Simulation summary

SevenNet-l3i5 (machine-learned potential) predicts that Pd₂Ni₂GeSi₃ [No. 6] (+0.5% biaxial strain in the (001) plane) has an atomic volume of 14 A^3/atom.
DFT-r2SCAN gives Y₂Zr₂O₇ [No. 227] an atomic volume of 13 A^3/atom.
DFT-PBEsol gives Cu₂ZnSnO₄ [No. 164] an a-axis lattice constant of 3.233 angstrom, a c-axis lattice parameter of 11.48 angstrom, a ρ of 5.995 g cm⁻³ and an average nearest-neighbor distance of 1.894 angstrom.
PET-OMat-S (machine-learned potential) predicts that Hf₃Zr₂C₅ [No. 166] (+2% uniaxial strain along [0001]) has an atomic volume of 13 A^3/atom.
DFT-PBE gives W₂TeO₉ [No. 65] (-1.2% uniaxial strain along [100]) a longest Te–X distance (X = first-shell neighbor) of 1.926 angstrom and an average transverse strain of 0.167 %.
PET-MAD-S 1.6 (machine-learned potential) gives Mg2CdHg2Te5 [I-4m2] (-1.5% biaxial strain in the (110) plane) a total energy per atom referenced to zero strain of 1.429 meV/atom and an average of the two in-plane principal stresses (tension taken as positive) of -0.491 GPa.
DFT-r2SCAN gives TaW₅CN₅ [No. 156] (on the lattice of TaNb5CN5) an average nearest-neighbor distance of 2.165 angstrom and an avg. NN distance at the W site (6 neighbors) of 2.225 angstrom.
DFT-PBEsol predicts that HfSnSi₂O₈ [No. 6] (+3% biaxial strain in the (001) plane) has an electron band mass of 0.39 mₑ.
PBE+D3(BJ) gives CuZnAlSb2 [Pmmm] a formation energy per atom of 0.3 eV per atom.
DFT-PBEsol gives YAlAs₂ [No. 123] an atomic volume of 22 A^3/atom.
HSE06@PBE predicts that GeSiAs₂Cl₂ [No. 5] has a calculated lowest direct bandgap of 1.791 eV.
DFT-PBE predicts that Bi₇Sb [No. 160] (-1% uniaxial strain along [0001]) has a total energy per atom referenced to zero strain of 0.277 meV/atom and a uniaxial tensile stress (negative in compression) of -0.241 GPa.
GFN1-xTB (tight binding) gives Co2Ni2GeSi3 [Pm] (-1.5% biaxial strain in the (100) plane) an atomic volume of 13 A^3/atom.
DFT-r2SCAN gives GeSc₂Te₄ [No. 119] (remark: doubtful: it includes the strain energy of another functional's geometry) a formation energy per atom of -0.9 eV per atom.
PBEsol+D3(BJ) predicts that β-P₄S₅ (+3.6% shear strain between [100] and [010]) (remark: doubtful) has an electron band mass of 0.78 mₑ.
DFT-PBEsol predicts that LuYOsMg [No. 216] (+1.6% uniaxial strain along [110], other dimensions held) has a density of electronic states g(E) within roughly 0.2 eV on either side of the Fermi level of 0.600 states/eV per atom, an average Fermi velocity of 4.548 10⁵ m/s, a total energy per atom referenced to zero strain of 2.125 meV/atom and a uniaxial tensile stress (negative in compression) of 2.135 GPa.
DFT-PBEsol gives YNi₂Si₂ [No. 139] (+0.75% biaxial strain in the (001) plane) an atomic volume of 15 A^3/atom. Experiment gives unstrained YNi2Si2 (I4/mmm) a volume of 14.97 Å³/atom (diffraction).
r2SCAN+rVV10 gives InGaO₃ II (-1.5% uniaxial strain along [0001]) an electron band mass of 0.22 mₑ.
DFT-PBEsol predicts that Li₂NbBiO₆ [No. 148] (-3% biaxial strain in the (11-20) plane) has a calculated band-gap energy of 1.6 eV.
PET-MAD-S 1.6 (machine-learned potential) gives CaZnBiF [No. 129] a lowest ω_opt(Γ) (< 0 if imaginary) of 30.62 cm-1.
SevenNet-l3i5 (machine-learned potential) predicts that Ba₂ZrTiO₆ [No. 123] has an atomic volume of 14 A^3/atom.
DFT-r2SCAN predicts that Pt₄GeSi₃ [No. 160] has a formation energy per atom of -0.5 eV per atom.
DFT-HSE06 predicts that GaAl₃Te₄ [No. 121] has a calculated band-gap energy of 0.0 eV.
PET-OMat-S (machine-learned potential) gives YBaCuMnO₅ [No. 99] an atomic volume of 13 A^3/atom.